Calculations on potassium nitrate-IV with DFT (LDA) yield a lattice constant a of 5.877 Å, a lattice constant b of 5.284 Å, a lattice constant c of 8.968 Å, a density of 2.411 g/cm³, a mean distance to the nearest neighbour of 1.544 Å and a shortest distance from K to another atom of 2.697 Å. When it is measured, a = 5.41 Å (oP20, on the paper's own axes) and the density is 2.11 g/cm³ (saltpeter, 283.8 K).
With DFT (PBEsol), we obtain for ordered Sn0.5Ge0.5Te in P4/mmm a lattice constant a of 4.309 Å, a lattice constant c of 6.098 Å, a density of 6.548 g/cm³ and a mean distance to the nearest neighbour of 3.047 Å.
Calculations on YSc2GaN4 in I4/mmm with DFT (PBEsol) yield a lattice constant a of 4.600 Å, a lattice constant c of 8.827 Å, a density of 5.416 g/cm³ and a mean distance to the nearest neighbour of 2.174 Å.
Calculations on WSi3C4 in P3m1 ((0001) in-plane biaxial strain of +0.75%) with DFT (r2SCAN) yield a lattice constant a of 3.115 Å, a lattice constant c of 21.11 Å, a density of 5.916 g/cm³, a mean distance to the nearest neighbour of 1.920 Å, a shortest distance from Si to its first shell of neighbours of 1.889 Å and a longest distance from Si to its first shell of neighbours of 1.905 Å.
Calculations on MnNbSb2 in P-3m1 with DFT (PBE) yield a lattice constant a of 3.960 Å, a lattice constant c of 6.268 Å, a density of 7.633 g/cm³ and a mean distance to the nearest neighbour of 2.740 Å.
With DFT (LDA), we obtain for ordered Sn0.5Ge0.25Si0.25 in Pmm2 ((001) in-plane biaxial strain of +0.5%) a lattice constant a of 4.213 Å, a lattice constant b of 4.266 Å, a lattice constant c of 6.001 Å, a density of 5.206 g/cm³, a mean distance to the nearest neighbour of 2.533 Å and a shortest distance from Sn to its first shell of neighbours of 2.580 Å.
With DFT (PBE), we obtain for MoNiSi in F-43m a lattice constant a of 5.604 Å, a density of 6.897 g/cm³ and a mean distance to the nearest neighbour of 2.427 Å.
Calculations on K2AgGaCl6 in Fm-3m (-1.5% biaxial strain in the (111) plane) with DFT (PBEsol) yield a lattice constant a of 9.948 Å, a density of 3.163 g/cm³, a mean distance to the nearest neighbour of 2.615 Å, a shortest distance from Cl to its first shell of neighbours of 2.371 Å, a longest distance from Cl to its first shell of neighbours of 2.603 Å and a strain normal to the (111) plane of 2.014 %.
With PBE+D3(BJ), we obtain for Sb4Se3Te3 in P2/m a lattice constant a of 7.184 Å, a lattice constant b of 4.152 Å, a lattice constant c of 9.947 Å, a density of 6.365 g/cm³, a mean distance to the nearest neighbour of 2.900 Å and a β of the conventional cell of 103.3 °.
Calculations on NbReS4 in P-6m2 with rev-vdW-DF2 yield a lattice constant a of 3.283 Å, a lattice constant c of 11.80 Å, a density of 6.140 g/cm³ and a mean distance to the nearest neighbour of 2.436 Å.
Calculations on RhNiAs in P4/nmm with DFT (PBEsol) yield a lattice constant a of 3.558 Å, a lattice constant c of 6.112 Å, a density of 10.15 g/cm³ and a mean distance to the nearest neighbour of 2.356 Å. Experiment gives RhNiAs (P4/nmm) a = 3.55, c = 6.157 Å (powder X-ray diffraction) and a density of 10.19 g/cm³ (zaccariniite, Cu2Sb type, calculated from X-ray cell).
With DFT (PBEsol), we obtain for V2InC in P63/mmc (+1.5% strain applied along the [1-100] axis) a lattice constant a of 3.018 Å, a lattice constant c of 13.39 Å, a density of 7.257 g/cm³, a mean distance to the nearest neighbour of 2.235 Å, a shortest distance from V to its first shell of neighbours of 2.018 Å and a longest distance from V to its first shell of neighbours of 2.034 Å.
Calculations on corundum-type indium oxide in R-3c ((0001) in-plane biaxial strain of -2%) with DFT (PBE) yield a lattice constant a of 5.469 Å, a lattice constant c of 15.07 Å, a density of 7.084 g/cm³, a mean distance to the nearest neighbour of 2.139 Å, a shortest distance from In to its first shell of neighbours of 2.139 Å and a longest distance from In to its first shell of neighbours of 2.273 Å. When unstrained In2O3 (corundum type, R-3c) is measured, a = 5.49, c = 14.52 Å. When unstrained In2O3 (hexagonal, R-3c) is measured, the density is 7.311 g/cm³.
With DFT (PBEsol), we obtain for Cd2SSe in R-3m a lattice constant a of 3.901 Å, a lattice constant c of 19.16 Å, a density of 6.626 g/cm³ and a mean distance to the nearest neighbour of 2.743 Å.
Calculations on ordered In0.5Ga0.5As in P3m1 with DFT (PBE) yield a lattice constant a of 4.211 Å, a lattice constant c of 13.92 Å, a density of 5.198 g/cm³ and a mean distance to the nearest neighbour of 2.556 Å.
With PBE+U, we obtain for Cr7AgO12 in Im-3 a lattice constant a of 7.465 Å.
Calculations on TiV2NbO8 in Pm (+2% biaxial strain in the (010) plane) with DFT (PBEsol) yield a lattice constant a of 6.200 Å, a lattice constant b of 3.820 Å, a lattice constant c of 8.737 Å, a density of 2.974 g/cm³, a mean distance to the nearest neighbour of 1.861 Å and a shortest distance from V to its first shell of neighbours of 1.773 Å.
With DFT (PBE), we obtain for PZT 50/50 (Pb2ZrTiO6) in P4mm (+0.75% strain applied along the [110] axis) a lattice constant a of 5.688 Å, a lattice constant c of 4.414 Å, a density of 7.551 g/cm³, a mean distance to the nearest neighbour of 2.046 Å, a shortest distance from Zr to its first shell of neighbours of 1.970 Å and a longest distance from Zr to its first shell of neighbours of 2.116 Å.
Calculations on Ti4CN3 in Cmmm ((001) in-plane biaxial strain of -1%) with DFT (r2SCAN) yield a lattice constant a of 5.973 Å, a lattice constant b of 8.440 Å, a lattice constant c of 3.027 Å, a density of 5.343 g/cm³, a mean distance to the nearest neighbour of 2.106 Å and a shortest distance from Ti to its first shell of neighbours of 2.092 Å.
With DFT (PBE), we obtain for RuNiAl2 in P4mm a lattice constant a of 2.999 Å, a lattice constant c of 17.20 Å, a density of 6.880 g/cm³, a mean distance to the nearest neighbour of 2.543 Å, a shortest distance from Ru to its first shell of neighbours of 2.538 Å and a longest distance from Ru to its first shell of neighbours of 3.052 Å.
Calculations on In6NP3Sb2 in P3m1 (-2.4% uniaxial strain along [1-100]) with DFT (r2SCAN) yield a lattice constant a of 4.148 Å, a lattice constant c of 21.05 Å, a density of 5.411 g/cm³, a mean distance to the nearest neighbour of 2.506 Å, a shortest distance from P to its first shell of neighbours of 2.516 Å and a longest distance from P to its first shell of neighbours of 2.598 Å.
With DFT (PBEsol), we obtain for spinel nickel cobalt sulfide a lattice constant a of 9.196 Å, a density of 5.207 g/cm³, a mean distance to the nearest neighbour of 2.159 Å, a shortest distance from Ni to its first shell of neighbours of 2.136 Å and a longest distance from Ni to its first shell of neighbours of 2.136 Å. As measured, NiCo2S4 (Fd-3m) has a = 9.384 Å (spinel).
Calculations on DyNbS4 in I-4m2 (at 3 GPa) with DFT (PBEsol) yield a lattice constant a of 4.977 Å, a lattice constant c of 10.60 Å, a density of 4.852 g/cm³, a mean distance to the nearest neighbour of 2.441 Å, a shortest distance from Dy to its first shell of neighbours of 2.502 Å and a longest distance from Dy to its first shell of neighbours of 2.658 Å.
With DFT (PBE), we obtain for δ-molybdenum mononitride in P63mc a lattice constant a of 5.738 Å, a lattice constant c of 5.666 Å, a density of 9.041 g/cm³, a mean distance to the nearest neighbour of 2.148 Å, a shortest distance from Mo to its first shell of neighbours of 2.134 Å and a longest distance from Mo to its first shell of neighbours of 2.225 Å. In experiments on it, a = 5.725, c = 5.608 Å (hexagonal, N superlattice). In experiments on MoN (hexagonal), the density is 9.18 g/cm³ (theoretical (full) density).